Hf2ZrSnO8 (space group P1), +1.6% uniaxial strain along [001] | HSE06@PBE | theoretical smallest direct gap 5.382 eV
KLaHfTiO$_6$ (space group F$\bar{4}$3m, cubic) | HSE06 | theoretical band gap 3.9 eV
PbTiO$_3$ (lead titanate) (space group Pm$\bar{3}$m, cubic), with the lattice vectors of PbZrO$_3$ | PBE+U | theoretical band gap 1.9 eV
ZrSiC$_2$ (space group Cm, monoclinic) | PBEsol | theoretical smallest direct gap 0.434 eV
In$_4$Ga$_2$As$_3$Sb$_3$ (space group P3m1, trigonal) | HSE06 | theoretical band gap 0.0 eV
Hf2ZrTiO8 (space group C222), +3.6% biaxial strain in the (001) plane | PBEsol | longest distance from Zr to its first shell of neighbours 2.122 Å | strain normal to the (001) plane -4.400 %
CsCaH$_3$ (cesium calcium hydride) (space group Pm$\bar{3}$m, cubic) | PBEsol | hole mass (harmonic mean over directions) 0.782 m_e
MgZnO2 (space group R-3m) | rigid-ion Morse (force field) | energy relative to the C2/m order -0.610 meV/atom
WMo3S8 (space group Imm2), -1.5% uniaxial strain along [100] | GFN1-xTB (tight binding) (remark: doubtful) | hole mass (harmonic mean over directions) 1.211 m_e
cubic boron nitride | optB88-vdW | theoretical smallest direct gap 8.853 eV [experimental value: BN (hexagonal (layered), P63/mmc): smallest direct gap 6.42 eV (film, 300 K, photocurrent excitation spectroscopy)]
Re$_3$Te$_2$Se$_2$Br, nanosheet, +1% in-plane biaxial strain | PBE | ionization potential 6.0 eV
InSbS$_3$, nanosheet, with the lattice vectors of InSbSe$_3$ | HSE06@PBE | theoretical smallest direct gap 1.859 eV
Hf4S3Se3Te2 (space group Pm) | PBE+D3(BJ) | density 7.245 g/cm³ | mean distance to the nearest neighbour 2.611 Å | lattice constant a 6.260 Å | lattice constant b 3.698 Å | lattice constant c 12.90 Å | β of the conventional cell 90.04 °
Pt3Al (space group Pm-3m), +1.6% biaxial strain in the (001) plane | r2SCAN | theoretical band gap 0.0 eV
monoclinic Pb4SSeTe2 (space group C2/m), -0.75% uniaxial strain along [100] | rev-vdW-DF2 | volume 32 Å³ per atom
W$_2$Al (space group P4$_2$/mnm, tetragonal), (110) in-plane biaxial strain of +1% | PET-OMat-S (machine-learned potential) | energy relative to the unstrained cell 4.328 meV/atom | mean in-plane stress, positive in tension 4.459 GPa
SrMnP$_2$ (space group P4/nmm, tetragonal) | PBEsol (remark: not the ground state) | energy of formation -0.7 eV per atom
In3GaSe2S2 (space group P3m1) | PET-OMat-S+D3(BJ) (machine-learned potential) | shear modulus (Hill average) 15.81 GPa | Young's modulus (Hill average) 40.43 GPa | elastic constant C11 74.18 GPa | elastic constant C12 23.84 GPa | elastic constant C13 12.62 GPa | elastic constant C33 41.81 GPa
Ta4BC (space group P4/nbm) | MS2 (remark: doubtful: it includes the strain energy of another functional's geometry) | energy of formation -0.3 eV per atom
NbMo$_7$N$_8$ (space group P3m1, trigonal) | PBEsol | density of states within about 0.4 eV of the Fermi level 0.442 states/eV per atom
CaRuO2Te (space group P4/mmm) | PBE | density of states within about 0.2 eV of the Fermi level 0.669 states/eV per atom
ordered PdGe$_{0.25}$Si$_{0.75}$ (space group Pm, monoclinic), +1% axial strain in the [100] direction | PBEsol | theoretical band gap 0.0 eV
BiGaN$_2$ (space group P3m1, trigonal) | PET-MAD-S 1.6 (machine-learned potential) | volume 16 Å³ per atom
ordered Hf$_{0.5}$Zr$_{0.5}$N (space group P4/mmm, tetragonal) | PBEsol | elastic constant C13 104.5 GPa | elastic constant C33 628.6 GPa | elastic constant C44 123.7 GPa | Poisson's ratio (Hill average) 0.249 | longitudinal speed of sound in a polycrystal 6.881 km/s | transverse speed of sound in a polycrystal 3.975 km/s